Dy2Zr2O7 [No. 227] by r2SCAN → ΔHf -3.80 eV atom⁻¹
TiNb5C6 [C2/m] by r2SCAN → ΔHf -0.71 eV atom⁻¹
Li4Ni3Sn3Nb2O16 [No. 8] by r2SCAN+U → shear modulus μ 67 GPa, Young's modulus (Y) 173 GPa
rock-salt GdBi by r2SCAN → shear modulus μ 34 GPa, Young's modulus (Y) 86 GPa
TiNi2Cu [Pmmn] by r2SCAN+rVV10 → ρ_calc 8.13 g/cm^3, energy relative to the most stable decomposition products 22 meV per atom, cohesive energy of the solid 5.05 eV atom⁻¹, N(EF) 0.51 per eV per atom
Sc2Ge2O7 [No. 227], Na_{i} by the study of a defect (r2SCAN, against HSE06's band edges, with one trapped carrier's self-interaction removed) → ΔEf of the defect at midgap under optimal growth conditions for its formation 3.56 eV, energy to form the interstitial from its elemental reservoir at a mid-gap Fermi level 1.47 eV
CuCdF4 [No. 140] by r2SCAN+U → ΔHf -2.20 eV atom⁻¹
Dy2InSe [No. 63] by r2SCAN → ρ_calc 8.38 g/cm^3, energy relative to the most stable decomposition products -13 meV per atom, N(EF) 0.43 per eV per atom
X2-Lu2SiO5 by HSE06 → average volume per atom 13.0 A^3/atom; vs observed: volume = 12.84 Å³/atom (293 K, diffraction)
NbGe32Si31 [No. 215] by r2SCANh → calculated energy gap 0.77 eV
Cu2InAlSe3S [No. 1] by HSE06 → calculated minimum direct band gap 1.63 eV, calculated band gap with SOC 1.59 eV, ρ_calc 4.96 g/cm^3, energy relative to the most stable decomposition products 23 meV per atom
Cd2SnSiAs4 [No. 82], Ge_{As} by the study of a defect (r2SCAN+rVV10, along one configuration coordinate) → HR factor of the defect 6.0, room-temperature linewidth of the acceptor emission band 0.21 eV
MgIr2 [No. 194] by r2SCAN → lowest E_f (antisite pair) 2.35 eV
HfVSi [Pnma] by r2SCAN → average volume per atom 15.8 A^3/atom
Ca7ZnZr8(BO3)16 [No. 148] by PBE0 → net magnetization 0.00 Bohr magnetons per atom
Pd8Te [No. 139] by r2SCAN → average volume per atom 15.6 A^3/atom